Simulation summary

DFT (r2SCAN) predicts that Li2SiSSe2 (space group Cmc21, #36) has a harmonic mean of the directional hole effective masses of 0.904 mₑ.
PBEsol+U predicts that scheelite-type yttrium orthovanadate has a cell volume per atom of 12 Å³/atom. When YVO4 (I41/amd) is measured, the volume is 13.28 Å³/atom (diffraction).